First-principles data

According to r2SCAN, NiRu3As6P2 (P2/m) has an atomic volume of 16.1 A^3/atom. According to r2SCAN, LaAsP4 (P21/m) has an atomic volume of 23.1 A^3/atom. According to r²SCAN+rVV10, Y2CuTe (Cmcm) has an atomic volume of 25.2 A^3/atom. According to r2SCAN, Ca7CrZr4O16 (Cm) has an atomic volume of 13.1 A^3/atom. Measurements on Sn(SCN)2 (P-1) find a volume of 19.85 Å³/atom (diffraction). At the r²SCAN+rVV10 level, Sn(SCN)2 (P-1) shows an atomic volume of 19.4 A^3/atom. According to r2SCAN, Ba12Al14O33 (I-4) has an atomic volume of 17.2 A^3/atom. At the r²SCAN+rVV10 level, NaGaGeS4 (P2_1/c) shows an atomic volume of 24.3 A^3/atom. At the r2SCAN level, Ru2Pt (R-3m) shows an atomic volume of 14.1 A^3/atom. At the r²SCANh level, inverse spinel Zn2SnO4 (Imma) shows an atomic volume of 11.5 A^3/atom. At the r2SCAN level, B2 ScMg (Pm-3m) shows an atomic volume of 23.3 A^3/atom. At the r2SCAN level, CaInF5 (C2/c) shows an atomic volume of 16.1 A^3/atom. According to r2SCAN, Pt15Sc16VO56 (R-3m) has an atomic volume of 10.9 A^3/atom.